DFT results

Bi₂Te₃ (R3̄m, no. 166) by HSE06+D3 => volume 32.4 A^3/atom; vs expt.: volume = 33.87 Å³/atom (diffraction)
ordered HgSe₀.₂₅S₀.₇₅(101̄0) surface (P3₂21, no. 154) by r²SCAN+rVV10 => surface energy per unit area 0.33 J m⁻²
Ga₃SmSrO₇ (Cmm2, no. 35) by DFT-r2SCAN => volume 14.0 A^3/atom
CoNiGa2 (P4/mmm), (103) surface by DFT-r2SCAN => E_vac − EF 4.52 eV
SnSc₃N₂(202̄3) surface (P6₃/mmc, no. 194) by DFT-r2SCAN => surface energy per unit area 1.54 J m⁻²
Al₃Co₂ (P3̄m1, no. 164) by DFT-r2SCAN (remark: the magnetic order is undecided) => max. atomic moment 0.54 μ_B, saturation magnetisation μ_0M_s 0.18 T, magnitude of the spin polarisation P at the Fermi energy 35 %, FM stabilisation energy against the most favourable competing order 3 meV per magnetic atom
InGdO₃(110) surface (Pnma, no. 62) by DFT-r2SCAN => surface energy per unit area 1.48 J m⁻²
MgZn4S5 (P3m1), (11-20) surface by DFT-r2SCAN => E_vac − E_VBM 6.35 eV
CuGeAsS (R3m, no. 160) by DFT-HSE06 => lattice thermal conductivity κa at 300 K (Boltzmann transport, HSE06 hybrid functional) 12.99 W m-1 K-1, lattice thermal conductivity along the b axis at 300 K from the Boltzmann transport equation with HSE06 12.99 W m-1 K-1, lattice thermal conductivity along the c axis at 300 K (BTE, HSE06) 9.37 W m-1 K-1, MFP below which phonons contribute 50% of κ_lat at 300 K (HSE06, BTE) 154.9 nm, Tr(κL)/3 of the isotope-pure crystal at 300 K from the phonon Boltzmann equation with HSE06 11.97 W m-1 K-1, Γ_4ph/Γ_total of heat-carrying phonons (HSE06, 300 K) 15.1 %
TeSeO₄ (Ima2, no. 46) by DFT-HSE06 => high-frequency relative permittivity 3.95, min ω_opt(Γ) 36 cm⁻¹, highest Γ-point phonon frequency including LO–TO splitting 880 cm⁻¹
Sn₂O₃ (R3̄, no. 148) by DFT-HSE06 => theoretical band gap 3.24 eV
HfMgO₃ (R3c, no. 161) by DFT-HSE06 (remark: without LO-TO splitting) => highest Γ-point phonon frequency 767 cm⁻¹
Y₄AsTe₃ (Cmmm, no. 65) by r²SCAN+rVV10, with independent particles => extinction coefficient k of the film at 193 nm 2.10, n_film(193 nm) 1.79, thickness needed to block 193 nm light to OD 3 51 nm
chalcopyrite CuGaTe2 (I-42d) by DFT-r2SCAN => hydrostatic charge constant (dh) 0.0 pC/N, largest shear component of the piezoelectric tensor dij 3.3 pC/N, k²_max (thickness-shear mode) 0.3 %
InSb₃Se₆ (P2₁/m, no. 11) by AMSET (on HSE06's bands) => photodiode electron mobility μn 122.7 cm2/V·s, hole mobility in the photodiode 39.2 cm2/V·s
Al₂GeSe (Pna2₁, no. 33), temperature: 300 by DFT-r2SCAN => lattice thermal conductivity along the most conductive direction at 300 K (BTE, r2SCAN) 19.72 W m-1 K-1, isotropic average of the lattice thermal conductivity tensor at 300 K without isotopic disorder (phonon Boltzmann equation, r2SCAN meta-GGA) 20.05 W m-1 K-1, four-phonon scattering rate of heat-carrying phonons normalized to their total rate at 300 K (Boltzmann equation, r2SCAN functional) 8.6 %, phonon mean free path at which the normalized cumulative κL reaches 0.5 (BTE with r2SCAN, T = 300 K) 239.3 nm, r2SCAN phonon thermal conductivity in the a direction at 300 K from Boltzmann transport theory 17.93 W m-1 K-1, κL along b at 300 K (r2SCAN, phonon BTE) 19.72 W m-1 K-1